Computed values

compound  symmetry  system  theory  theoretical VBM–CBM gap [eV]  lab value
Ga2CS  R3m  -  rev-vdW-DF2  0.86  -
Ti$_{2}$HfMoC$_{4}$  C2/m, #12  under uniaxial strain of +2.4% in the [010] direction, other dimensions fixed  PBEsol  0.00  -
zinc-blende BP  F-43m  -  TASK  1.47  band gap = 2.0 eV (300 K)
CdAg  Pm-3m, #221  -  WC  0.00  band gap = 0 eV (metallic, no gap)